We ran DFT (PBEsol) on GaIn5N6 in P3m1, No. 156 ((0001) biaxial strain, ε = -3%) and found that its strain perpendicular to the (0001) plane is 2.135 %.
When tetragonal perovskite BTO is calculated with DFT (PBE), the cell volume per atom is 13.5 A^3/atom. In experiments on it, the volume is 12.86 Å³/atom (diffraction).
When Al3InB2N6 in P3m1, No. 156 is calculated with PET-MAD-S 1.6 (machine-learned potential), the E_form is -0.85 eV/atom.
We ran DFT-LDA on a sheet of HfSSe and found that its EA is 5.27 eV.
We ran PBE+D3(BJ) on ordered AlSe0.5S0.5 in R3m, No. 160 ((0001) biaxial strain, ε = +2.4%) and found that its reciprocal of the direction-averaged inverse hole effective mass is 0.485 m0, its energy relative to the unstrained structure is 9.506 meV/atom and its mean in-plane normal stress in the tension-positive convention is 2.723 GPa.
When SnMg4SiO8 in F-43m, No. 216 is calculated with SevenNet-0 (machine-learned potential), the longitudinal sound speed in the polycrystalline material is 7.615 km/s, the polycrystalline shear wave velocity is 4.163 km/s and the Debye temperature from elastic constants is 626.9 K.
We ran SevenNet-0 (machine-learned potential) on zinc sulphate in F-43m, No. 216 and found that its cell volume per atom is 20.1 A^3/atom. Experiment gives ZnSO4 (Pnma) a volume of 11.48 Å³/atom (diffraction).
When YSc2InN4 in P4mm is calculated with PET-MAD-S 1.6 (machine-learned potential), the C44 is 128.5 GPa, the ν_VRH is 0.213, the longitudinal sound speed in the polycrystalline material is 7.546 km/s, the polycrystalline shear wave velocity is 4.555 km/s and the Debye temperature from elastic constants is 644.6 K.
When TaGe in F-43m, No. 216 is calculated with r2SCAN meta-GGA, the electronic density of states near the Fermi level (within about 0.2 eV) is 0.704 states/eV per atom and the average Fermi velocity is 4.243 10⁵ m/s.
We ran DFT (PBEsol) on NbTiSr2O6 in I4/m, No. 87 (+2% axial strain in the [100] direction) and found that its electronic density of states near the Fermi level (within about 0.2 eV) is 0.212 states/eV per atom, its energy relative to the unstrained structure is 3.210 meV/atom and its applied uniaxial stress (σ > 0 for tension) is 4.458 GPa.
When InGaAsSb in P2221 is calculated with MACE-MPA-0 (machine-learned potential), the E_form is -0.19 eV/atom.
We ran PET-OMat-S (machine-learned potential) on gamma-yttrium pyrosilicate ((001) biaxial strain, ε = -1.5%) and found that its cell volume per atom is 13.0 A^3/atom. Experimentally, unstrained Y2Si2O7 (C2/m) has a volume of 12.91 Å³/atom (100 K, diffraction).